According to DFT-PBEsol, Ag2 C1 Mg2 O1 (R3m) has a density of states N(E) averaged over approximately EF ± 0.2 eV of 0.235 states/eV per atom.

At the DFT-PBEsol level, Cr1 Cu1 S2 (R3m) ((0001) plane strained biaxially by -2%) shows a cell parameter a of 3.393 Å, a length of lattice vector c of 18.39 Å, a ρ of 4.881 g cm⁻³, a mean nearest-neighbour distance of 2.252 Å, a distance from sulfur to the closest atom in its first coordination shell of 2.178 Å and a maximum distance from S to its first-shell neighbors of 2.433 Å. Measurements on unstrained Cr1 Cu1 S2 (layered rhombohedral, ordered, R3m) find a = 3.48, c = 18.689 Å (hexagonal setting, powder X-ray diffraction).

According to TPSS, TaTiRu2Co2 (Imm2) (-4.5% biaxial strain in the (010) plane) has a calculated bandgap of 0.00 eV.

According to PBEsol0, Al2AsSb (P-4m2) (+2% biaxial strain in the (001) plane) has a calculated minimum direct band gap of 1.877 eV.

According to DFT-PBEsol, Ag1 Al1 Cd1 Sc1 (F4̄3m) has a density of states N(E) averaged over approximately EF ± 0.2 eV of 0.380 states/eV per atom and a mean Fermi speed of 6.380 10⁵ m/s.

At the DFT-HSE06 level, Ge2 Sb1 Sc1 Te5 (P3m1) ((0001) plane strained biaxially by -3%) shows a calculated minimum direct band gap of 0.626 eV.

According to MACE-MPA-0 (machine-learned potential), Mn1 S3 Sn1 (R3) has an elastic modulus C44 of 14.64 GPa, a Poisson's ratio (Voigt–Reuss–Hill average) of 0.297, a longitudinal sound speed in the polycrystalline material of 4.294 km/s, a vt (polycrystal) of 2.307 km/s and a θD from elastic constants of 273.8 K.

At the MACE-MPA-0 (machine-learned potential) level, Sc2Pd3Al3 (P-4m2) (+0.75% biaxial strain in the (001) plane) shows an average volume per atom of 16.7 Å3/atom.